## Cu$_5$In$_2$Sr [#71]
r²SCAN results
formation energy per atom: -0.05 eV/atom

## SnF4 [I41/a]
r²SCAN results
formation energy per atom: -2.60 eV/atom
lab value: SnF4 (I4/mmm): formation enthalpy = -1171 kJ/mol

## C$_{14}$H$_{13}$ClHgN$_4$O$_3$ [#9]
r2SCAN+rVV10 results
formation energy per atom: -0.07 eV/atom

## NbAu3 [P4/mmm]
r²SCAN results
formation energy per atom: -0.12 eV/atom